Computed values

Q: What does PBEsol give for Ba_Ti in tetragonal perovskite PbTiO₃ (1-in-8 replacement)?
A: The calculated largest eigenvalue gap in the neighborhood of the Fermi level is 1.915 eV and the calculated E_gap (HOMO-LUMO) is 0.000 eV.

Q: What does PBEsol give for neutral Va_S (site 2 of 3) in a sheet of Sb₂S₃ (30 atoms per supercell)?
A: The calculated largest eigenvalue gap in the neighborhood of the Fermi level is 0.760 eV and the calculated E_gap (HOMO-LUMO) is 0.760 eV.

Q: What does HSE06 give for Cd substituting for Bi in Cu2BiInSe4 [I-42m] (1 in 4)?
A: The calculated largest eigenvalue gap in the neighborhood of the Fermi level is 1.141 eV and the calculated E_gap (HOMO-LUMO) is 0.000 eV.

Q: What does evGW@r²SCAN give for K3V5O14 [P31m]?
A: The calculated largest eigenvalue gap in the neighborhood of the Fermi level is 4.842 eV and the calculated E_gap (HOMO-LUMO) is 4.842 eV.

Q: What does r²SCAN+rVV10 give for In_Cd (site 6 of 6) in CdS [Cm] (1-in-18 replacement)?
A: The calculated largest eigenvalue gap in the neighborhood of the Fermi level is 1.274 eV and the calculated E_gap (HOMO-LUMO) is 0.000 eV.
As measured, undoped CdS (P63mc) has a band gap of 2.58 eV (at 1.3 K).

Task: estimate the GW (G0W0 from r²SCAN) result for As substituting for N in RuCd2C6N6 [P-31m] (1 in 18).
Answer: calculated largest eigenvalue gap in the neighborhood of the Fermi level 3.761 eV and calculated E_gap (HOMO-LUMO) 3.761 eV

Task: estimate the r²SCAN0 result for neutral Va_Ga (site 4 of 4) in In₂Ga₄P₅Sb [Cm] (36 atoms per supercell) (remark: doubtful: the k-mesh, or the interpolation on it, may be too coarse).
Answer: calculated largest eigenvalue gap in the neighborhood of the Fermi level 1.276 eV

Task: estimate the WC result for B substituting for Ga (site 5 of 5) in Ga7AlP6As2 [Cmm2] (7.14% B).
Answer: calculated largest eigenvalue gap in the neighborhood of the Fermi level 1.128 eV and calculated E_gap (HOMO-LUMO) 1.128 eV